First-principles data

When CaV2O6 in C2/m is calculated with GGA-PBEsol, the a-axis lattice constant is 10.32 Å, the unit cell dimension b is 3.631 Å, the lattice parameter c is 7.159 Å, the ρ is 3.017 g cm⁻³, the mean nearest-neighbour distance is 1.775 Å and the β (conventional cell) is 102.6 deg. Experiment gives it a = 10.049, b = 3.671, c = 7.033 Å (powder XRD, on the paper's own axes).